| Crystal | Symmetry | Case | Theory | Remark | Volume [Å3/atom] | lab value |
|---|---|---|---|---|---|---|
| Br1 Cs2 F6 Fe1 | I4/mmm | +1.2% uniaxial strain along [110] | r²SCAN | - | 20.1 | - |
| TaNO | C2/m | +0.8% biaxial strain in the (100) plane | MACE-MPA-0 (machine-learned potential) | - | 14.0 | unstrained TaNO (C2/m): volume 13.51 Å³/atom (diffraction) |
| Ga1 Pd2 Y4 Zn1 | R-3m | - | HSE06 | - | 22.4 | - |
| Ba2 Co1 O6 Os1 | Fm-3m | - | PBEsol | not the ground state | 12.7 | - |
| Ba1 La1 Pt1 | P4/nmm | - | r²SCAN | - | 34.3 | - |
| Al5 As3 P1 Sb1 | C222 | C2 order with 40% unlike pairs | GFN1-xTB (tight binding) | - | 22.2 | - |
| Pd1 Te1 | F-43m | - | r²SCAN-L | - | 27.4 | Pd1 Te1 (P63/mmc): volume 21.17 Å³/atom (diffraction) |
| Cu2 O4 Pd1 Pt1 | P2/m | -1% uniaxial strain along [001] | r²SCAN | - | 11.1 | - |
| Co1 Ir1 La1 O6 | P312 | - | MACE-MPA-0 (machine-learned potential) | - | 13.1 | - |
| VMnFeGa | P-43m | - | SevenNet-0 (machine-learned potential) | - | 11.9 | - |
| Au2 Nb1 | Immm | - | PET-OMat-S (machine-learned potential) | - | 17.6 | Au2 Nb1 (P6/mmm): volume 16.69 Å³/atom (diffraction) |
| As4Te5 | P21/m | at 1 GPa | HSE06+D3 | - | 31.1 | - |
| Ba3 O7 Sn2 | Cmmm | -2.4% biaxial strain in the (100) plane | HSE06 | - | 15.4 | - |
| L12 CoPt3 | - | -1% uniaxial strain along [001] | PET-OMat-S (machine-learned potential) | - | 14.6 | unstrained CoPt3 (Pm-3m): volume 14.06 Å³/atom (diffraction) |
| S1 Se5 Sn5 Te4 | P3m1 | -2% biaxial strain in the (0001) plane | r²SCAN+D3(BJ) | - | 27.7 | - |
| Cu2 Hf1 Mn1 S4 | Fmm2 | - | HSE06 | - | 20.8 | - |
| Al4 Au1 Ni1 Sr2 | Amm2 | -3% biaxial strain in the (001) plane | PBEsol | - | 20.7 | - |
| Si2 W1 | Pnma | - | r²SCAN | - | 14.1 | Si2 W1 (I4/mmm): volume 13.48 Å³/atom (diffraction) |
| FeMnPt3Ni | P4mm | at 2 GPa | PET-OMat-S (machine-learned potential) | not the ground state | 13.9 | - |
| HgMg2Zn2STe4 | P1 | - | SevenNet-0 (machine-learned potential) | - | 30.4 | - |
| Ge1 I2 Sc2 | R-3m | - | rev-vdW-DF2 | - | 27.9 | - |
| Co7 Ti1 | Fm-3m | - | EAM (force field) | - | 11.9 | - |
| WNi4Al3 | I4/mmm | +2% uniaxial strain along [001] | r²SCAN+rVV10 | - | 12.3 | - |
| Rb2NaCrI6 | P-3m1 | - | r²SCAN | - | 42.8 | - |
| Mo3 W5 | Im-3m | - | HSE03+SOC | - | 15.7 | - |
| C16H4I4P4 | P-1 | at 1.5 GPa | rVV10 | - | 15.5 | - |
| Ba1 Cs2 F2 Sr1 Te2 | P4mm | - | r²SCAN | - | 33.2 | - |
| Au1 Ba1 P1 | P-6m2 | +1% uniaxial strain along [0001] | LDA | - | 24.6 | - |
| O3 Sr1 Zr1 | R-3c | - | HSE06 | - | 13.9 | O3 Sr1 Zr1 (Pnma): volume 13.79 Å³/atom (diffraction) |
| Ni1 Pd2 Pt1 Si4 | Amm2 | - | PBEsol | - | 13.4 | - |
| Al5 Cu3 Pt2 | P4/mmm | +2.4% uniaxial strain along [110] | EAM (force field) | doubtful: it relaxed to a cell whose proportions differ from the given one's by over 8% | 14.9 | - |
| Ti3TaC3 | Cmcm | +1.6% biaxial strain in the (010) plane | HSE06 | - | 11.7 | - |